With HSE12s, we obtain for K<sub>3</sub>Tl<sub>3</sub>H<sub>4</sub>F<sub>2</sub> (C2) (remark: doubtful: the gap is so narrow that the bands may be inverted) a conduction-band effective mass of 0.58 mₑ.

Experimentally, UAs (Fm-3m) has a band gap of 0 eV (a metal, no gap). With mTASK, we obtain for uranium monoarsenide (UAs) (P6<sub>3</sub>/mmc) (started as NiAs type) a calculated VBM–CBM gap of 0.00 eV.

With PET-OMAD-S (machine-learned potential), we obtain for Zr<sub>4</sub>Pt<sub>4</sub>SnGeSi<sub>2</sub> (Pm) (+2.4% uniaxial strain along [001]) a mean atomic volume of 19.6 Å³/atom.

Calculations on dialuminium titanium pentaoxide (Al<sub>2</sub>TiO<sub>5</sub>) (Pnnm) (+1% biaxial strain in the (010) plane) with rigid-ion Morse (force field) yield a mean atomic volume of 11.9 Å³/atom.

With r2SCAN meta-GGA, we obtain for In<sub>2</sub>ZrC (P6<sub>3</sub>/mmc) an elastic tensor component C<sub>33</sub> of 175.0 GPa, an elastic tensor component C<sub>44</sub> of 25.24 GPa, a Poisson's ratio (Voigt–Reuss–Hill average) of 0.339, an isotropic aggregate V<sub>P</sub> of 4.390 km/s, a transverse elastic wave velocity in the polycrystal of 2.167 km/s and a Θ<sub>D</sub> (elastic) of 272.3 K.

Calculations on ScAl<sub>2</sub>CNO (R-3m) with r2SCAN meta-GGA yield a cell length a of 3.228 angstrom, a c of 44.42 angstrom, a density ρ of 3.502 g/cc and a mean NN distance of 1.968 angstrom.

In the lab, Cu (Fm-3m) shows a volume of 11.60 Å³/atom (diffraction). Calculations on Cu (Im-3m) with HSE06 hybrid DFT yield a mean atomic volume of 12.0 Å³/atom.

With r2SCAN+D3(BJ), we obtain for ordered Hf<sub>0.5</sub>Ti<sub>0.5</sub>Br<sub>3</sub> (P-31m) (+4.5% biaxial strain in the (11-20) plane, other dimensions held) (remark: doubtful: the run may have ended in a false, metastable or unconverged electronic or spin state) a net magnetic moment μ of 0.14 μB per atom.

With r2SCAN+rVV10, we obtain for RbCaSbBr<sub>6</sub> (P-31m) (remark: doubtful: it includes the strain energy of another functional's geometry) a total-energy difference E − E(ordered P312) of 68.09 meV/atom.

With DFT (PBEsol), we obtain for Ti<sub>2</sub>MnRh<sub>2</sub>NiGa<sub>2</sub> (P-4m2) a minimum optical phonon frequency ω<sub>min</sub> at the Γ point (imaginary modes negative) of 124.5 cm⁻¹.

Calculations on Ta3Sn (Pm-3n) (+3% uniaxial strain along [111], other dimensions held) with OFR2 yield a mean density of states in a window of roughly ±0.2 eV centred on E<sub>F</sub> of 1.092 states/eV per atom.

Calculations on Mn<sub>5</sub>CoNi (R3m) (+2% biaxial strain in the (0001) plane) with DFT-LDA yield a calculated VBM–CBM gap of 0.00 eV.

Calculations on Zr<sub>3</sub>W<sub>2</sub> (I4/mmm) (+1.6% uniaxial strain along [001], other dimensions held) with DFT (PBEsol) yield a calculated VBM–CBM gap of 0.00 eV.

Calculations on C<sub>10</sub>H<sub>14</sub>MgN<sub>4</sub>O<sub>8</sub> (P-1) (at 1 GPa) with DFT-LDA (remark: doubtful) yield a conduction-band effective mass of 2.30 mₑ.

With revTPSS, we obtain for BaZrNi<sub>2</sub>Sb<sub>2</sub> (R3m) (on the lattice of CaZrNi2Sb2) a calculated VBM–CBM gap of 0.18 eV.

With r2SCAN meta-GGA, we obtain for lanthanum zirconium oxide (La<sub>2</sub>Zr<sub>2</sub>O<sub>7</sub>) (C2/m) a Θ<sub>D</sub> (elastic) of 279.6 K.

In the lab, InGaZnO4 (amorphous) shows an electron mass of 0.34 m_e. Calculations on InGaZnO4 (R3m) with DFT (PBEsol) yield a conduction-band effective mass of 0.19 mₑ.

With r2SCAN meta-GGA, we obtain for LaIrBiO6 (P-31c) (on the lattice of LaIrSbO6) a calculated VBM–CBM gap of 0.00 eV.

With SevenNet-0 (machine-learned potential), we obtain for CoPd<sub>2</sub> (Immm) (+1.5% biaxial strain in the (001) plane) an energy relative to the unstrained structure of 4.548 meV/atom and an average of the two in-plane principal stresses (tension taken as positive) of 3.387 GPa.

Calculations on Sc<sub>4</sub>Ag<sub>2</sub>AuAl (R-3m) with SevenNet-0 (machine-learned potential) yield a minimum optical phonon frequency ω<sub>min</sub> at the Γ point (imaginary modes negative) of 42.34 cm⁻¹.

With DFT (PBEsol), we obtain for Ta<sub>6</sub>FeBi<sub>2</sub> (P-62m) (on the lattice of Ta6FeSb2) a mean NN distance of 2.641 angstrom and an average distance from the Bi site to its 9 nearest neighbors of 2.857 angstrom.

With SevenNet-l3i5 (machine-learned potential), we obtain for sodium cyanide (NaCN) (Cc) (at 0.5 GPa) a mean atomic volume of 16.9 Å³/atom.

With SevenNet-l3i5 (machine-learned potential), we obtain for Cd<sub>2</sub>In<sub>3</sub>MnS<sub>8</sub> (R-3m) a mean atomic volume of 23.0 Å³/atom.

With rMS-RPBEl, we obtain for IrGe<sub>4</sub> (P3<sub>1</sub>21) a mean density of states in a window of roughly ±0.4 eV centred on E<sub>F</sub> of 0.229 states/eV per atom.

With DFT (PBEsol), we obtain for Mo<sub>3</sub>Co<sub>2</sub>NiSi<sub>3</sub> (P3m1) a mean atomic volume of 14.0 Å³/atom.

With DFT-LDA, we obtain for Si<sub>4</sub>C<sub>3</sub>Ge (Pm) (+3.6% shear strain between [100] and [010]) a mean density of states in a window of roughly ±0.2 eV centred on E<sub>F</sub> of 0.126 states/eV per atom.

With DFT (PBEsol), we obtain for Zr<sub>3</sub>NbCN<sub>3</sub> (Amm2) a B<sub>0</sub> of 273 GPa.

Calculations on Sc3Ir4Zn (R-3m) with PET-OMat-S (machine-learned potential) (remark: without LO-TO splitting) yield a highest optical phonon frequency at Γ of 279 cm⁻¹.

Calculations on In<sub>2</sub>Ga<sub>2</sub>PSb<sub>3</sub> (P-4m2) (on the lattice of In2Al2PSb3) with PET-OMat-S (machine-learned potential) yield an elastic tensor component C<sub>44</sub> of 32.68 GPa, a Poisson's ratio (Voigt–Reuss–Hill average) of 0.261, an isotropic aggregate V<sub>P</sub> of 3.888 km/s, a transverse elastic wave velocity in the polycrystal of 2.213 km/s and a Θ<sub>D</sub> (elastic) of 233.8 K.

Calculations on CrPd<sub>4</sub>Au<sub>3</sub> (I4/mmm) (spins ferromagnetic) with DFT (PBEsol) yield a mean density of states in a window of roughly ±0.4 eV centred on E<sub>F</sub> of 0.802 states/eV per atom, a spin polarisation near the Fermi level of 43.84 % and a maximum site-projected spin moment of 3.017 μB.

With vdW-DF-C09, we obtain for CsGeBiI<sub>6</sub> (P312) (remark: doubtful: it relaxed to a cell whose proportions differ from the given one's by over 8%) an elastic tensor component C<sub>33</sub> of 12.85 GPa, an elastic tensor component C<sub>44</sub> of 4.64 GPa, a Poisson's ratio (Voigt–Reuss–Hill average) of 0.383, an isotropic aggregate V<sub>P</sub> of 1.953 km/s, a transverse elastic wave velocity in the polycrystal of 0.850 km/s and a Θ<sub>D</sub> (elastic) of 79.33 K.

With DFT (PBEsol), we obtain for Gd<sub>2</sub>Au<sub>2</sub>In (P4/mbm) a density ρ of 11.75 g/cc, a mean NN distance of 2.922 angstrom, a cell length a of 7.826 angstrom, a c of 3.800 angstrom and an average first-shell bond length around the Au site of 2.843 angstrom.